Task: estimate the HSE12 result for CsMg2Pb2As3 in Pmmm.
Answer: calculated band gap E$_g$ 0.00 eV

Q: What does HSE06 hybrid DFT give for Cd$_2$Cu$_2$Ba$_2$Te$_5$ in P1, #1 (under 0.5 GPa pressure)?
A: The calculated band gap E$_g$ is 1.65 eV.

Task: estimate the HSE06 hybrid DFT result for Bi$_4$Cd$_5$Sr in P$\bar{3}$m1, #164 (+1% strain along [11$\bar{2}$0], no Poisson relaxation).
Answer: calculated band gap E$_g$ 0.00 eV

Q: What does vdW-DF-cx give for WSrPO$_2$ in P4/mmm, #123 (under 4 GPa pressure)?
A: The calculated band gap E$_g$ is 0.00 eV.

Experiment gives unstrained SiC (hexagonal, P63mc) a band gap of 2.86 eV (single crystal, 300 K, indirect, optical absorption).
Task: estimate the N12 result for carborundum in P$\bar{4}$m2, #115 (ε$_{biax}$ = +1% in the (001) plane, all other strains zero).
Answer: calculated band gap E$_g$ 0.00 eV

Q: What does HSE06 hybrid DFT give for Sn$_2$Mg$_2$SbPAs$_2$ in P1, #1?
A: The calculated band gap E$_g$ is 1.16 eV.

Task: estimate the r2SCAN+D3(BJ) result for TiHf$_2$S$_4$Se$_2$ in Cm, #8 ((001) biaxial strain, ε = -0.5%).
Answer: calculated band gap E$_g$ 0.44 eV

Q: What does HSE06 hybrid DFT give for Rb$_4$ZnCdGeSn in Cm, #8 (Cm configuration, 100% heteroatomic pairs)?
A: The calculated band gap E$_g$ is 0.80 eV.

Task: estimate the GGA-PBEsol result for Ti2ZnN in P63/mmc (-1% biaxial strain in the (0001) plane).
Answer: calculated band gap E$_g$ 0.00 eV

In the lab, unstrained Bi2S3 (orthorhombic, Pnma) shows a band gap of 1.3 eV.
Task: estimate the HSE06 hybrid DFT result for bismuth trisulfide in P2$_1$/m, #11 (lattice parameters set to Bi$_2$Se$_3$ values).
Answer: calculated band gap E$_g$ 1.67 eV

Task: estimate the r2SCAN meta-GGA result for Ta3ReS6Se2 in Imm2 (+3% biaxial strain in the (010) plane).
Answer: calculated band gap E$_g$ 0.00 eV

Q: What does r2SCAN+D3(BJ) give for C26H10N4O4 in P-1?
A: The calculated band gap E$_g$ is 0.43 eV.

Q: What does AM05 give for ZnHg$_4$SeTe$_4$ in I$\bar{4}$m2, #119?
A: The calculated band gap E$_g$ is 0.00 eV.

Task: estimate the BEEF-vdW result for Cu$_2$GeSSe$_2$ in Cmc2$_1$, #36 (remark: doubtful: the gap is so narrow that the bands may be crossed or inverted).
Answer: calculated band gap E$_g$ 0.07 eV

Experimentally, unstrained MgSiP2 (chalcopyrite, I-42d) has a band gap of 2.34 eV (UV-vis-NIR transmittance).
Task: estimate the HSE06 hybrid DFT result for chalcopyrite magnesium silicon diphosphide (-4.5% [110] uniaxial strain).
Answer: calculated band gap E$_g$ 2.12 eV

Q: What does OFR2 give for W$_2$ZnLa$_2$Pb$_2$O$_{12}$ in R$\bar{3}$, #148?
A: The calculated band gap E$_g$ is 2.78 eV.

Q: What does HISS give for InTa$_8$ in I4/mmm, #139?
A: The calculated band gap E$_g$ is 0.00 eV.

Task: estimate the GGA-PBEsol result for Al$_5$Ni$_2$RuTi$_2$ in P4/mmm, #123.
Answer: calculated band gap E$_g$ 0.00 eV

Task: estimate the HSE06 hybrid DFT result for ordered Ge$_{0.5}$Si$_{0.5}$O$_2$ in Cmmm, #65.
Answer: calculated band gap E$_g$ 5.12 eV

Task: estimate the HSE06 hybrid DFT result for Mg$_5$Cd$_2$S$_7$ in R3m, #160.
Answer: calculated band gap E$_g$ 3.18 eV

Task: estimate the PBE0-1/3 result for SnGe2SiS8 in P-4 (on the lattice of SnGe2SiSe8).
Answer: calculated band gap E$_g$ 4.72 eV

Q: What does r2SCAN+D3(BJ) give for BiS in C2/m?
A: The calculated band gap E$_g$ is 0.00 eV.

Q: What does HSEsol give for WTa2S4Se2 in P-6m2?
A: The calculated band gap E$_g$ is 0.00 eV.

Q: What does SG4 give for C$_8$H$_{20}$Cl$_4$Se$_2$Sn in P2$_1$/c, #14?
A: The calculated band gap E$_g$ is 2.69 eV.